{"compound": "IrAsTe (001)", "space_group": "P21/c, #14", "system": "9.3 Å thick", "method": "DFT (LDA)", "remark": "doubtful: the gap is so narrow that the bands may be crossed or inverted", "theoretical band gap [eV]": 0.03}
{"compound": "Au4Y2Mg3 (10-10)", "space_group": "P-3m1, #164", "system": "8.2 Å thick", "method": "MS0", "remark": "doubtful: the cells may differ in a second way, such as a distortion that only some of them made, so their differences needn't come from the stated change", "near-Fermi-level density of states (DOS, window half-width ≈ 0.2 eV) [states/eV per atom]": 0.581}
{"compound": "Ag4GaSn", "space_group": "C2/m", "system": "neutral Ag vacancy (next to 7 Ag, 1 Ga and 4 Sn), 24-atom cell, from the pure elements", "method": "DFT-PBEsol", "formation enthalpy [eV]": 0.35}
{"compound": "In2GaAl4P7", "space_group": "Cm", "system": "neutral Al vacancy (site 4 of 4), 28-atom cell", "method": "DFT-PBEsol", "theoretical largest gap near EF [eV]": 1.185, "theoretical HOMO-LUMO gap [eV]": 0.000}
{"compound": "Al2FeSc (110)", "space_group": "P4/mmm, #123", "system": "4.1 Å thick", "method": "DFT-PBEsol", "specific surface energy [J/m²]": 1.70}
{"compound": "GeSb2Se4", "space_group": "R3m, #160", "system": "neutral Va_Sb (site 2 of 2), relative to the pure elements, supercell of 28 atoms", "method": "r2SCAN+rVV10", "remark": "doubtful: it includes the strain energy of another functional's geometry", "formation enthalpy [eV]": 0.87}
{"compound": "ZnZr5 (110)", "space_group": "P4/mmm, #123", "system": "6.7 Å thick", "method": "DFT-HSE06", "theoretical band gap [eV]": 0.00}
{"compound": "MnHfSb2", "space_group": "P-3m1", "system": "(10-10) surface, 10.3 Å film", "method": "HSE12", "vacuum work function [eV]": 4.86}
{"compound": "AlNiTh", "space_group": "P31m, #157", "system": "Pb_Al, substituted fraction x = 1/9", "method": "DFT-HSE06", "energy of substitution [eV]": 0.55}
{"compound": "ZnSc2Mg (110)", "space_group": "P4mm, #99", "system": "4.4 Å thick", "method": "DFT-r2SCAN", "specific surface energy [J/m²]": 1.09}
{"compound": "AlWO4 (110)", "space_group": "C2/m, #12", "system": "4.8 Å thick", "method": "DFT-HSE06", "theoretical band gap [eV]": 2.17}
{"compound": "c-Zr3N4", "space_group": "I-43d", "system": "F substituting for N, 1 in 16", "method": "PET-MAD-S 1.6 (machine-learned potential)", "energy of substitution [eV]": -2.11}
{"compound": "Ni2PdPtFe2 (110)", "space_group": "P4/mmm, #123", "system": "11.1 Å thick", "method": "r2SCAN+rVV10", "remark": "doubtful", "spin polarization near the Fermi level [%]": -74.55}
{"compound": "LaOH", "space_group": "F-43m", "method": "DFT-r2SCAN", "E_form [eV per atom]": -2.40}
{"compound": "ZnCu2Zr2", "space_group": "P4/mbm, #127", "method": "r2SCAN+SOC", "near-Fermi-level density of states (DOS, window half-width ≈ 0.4 eV) [states/eV per atom]": 0.832}
{"compound": "CuAl2-type Ta2Ni", "space_group": "I4/mcm", "lab value": "volume 15.69 Å³/atom (diffraction)", "method": "mBEEF", "average volume per atom [Å³/atom]": 15.0}